When tetragonal Ge2IrLaMg in I-4m2, tetragonal (+2.4% uniaxial strain along [001]) is calculated with DFT-HSE06, the electronic density of states near the Fermi level (within about 0.2 eV) is 0.313 states/eV per atom, the ΔE vs. the undeformed cell is 5.315 meV per atom and the longitudinal stress in uniaxial tension (+) or compression (−) is 3.527 GPa.
When orthorhombic As3Ga4P in Amm2, orthorhombic is calculated with optB88-vdW, the ΔHf is -0.36 eV per atom.
When Ir2Bi5O12 in C2/m is calculated with DFT-r2SCAN, the cell length a is 12.69 Å, the lattice parameter b is 6.160 Å, the lattice constant c is 7.364 Å, the density ρ is 9.767 g/cm3, the mean distance to the closest neighbouring atom is 2.172 Å and the cell angle beta (conventional cell) is 106.7 degrees.
When SrBi2O4 in C2/m (at 1 GPa) is calculated with r²SCAN+D3(BJ), the cell length a is 19.03 Å, the lattice parameter b is 4.324 Å, the lattice constant c is 5.892 Å, the density ρ is 7.813 g/cm3, the mean distance to the closest neighbouring atom is 2.132 Å and the minimum first-shell coordination distance d_min of O is 2.014 Å. Experiment gives SrBi2O4 (C2/m) a = 19.301, b = 4.356, c = 6.105 Å (X-ray powder diffraction, on the paper's own axes). Experiment gives SrBi2O4 (C2/m) at ambient pressure a density of 7.392 g/cm³ (from XRD lattice parameters).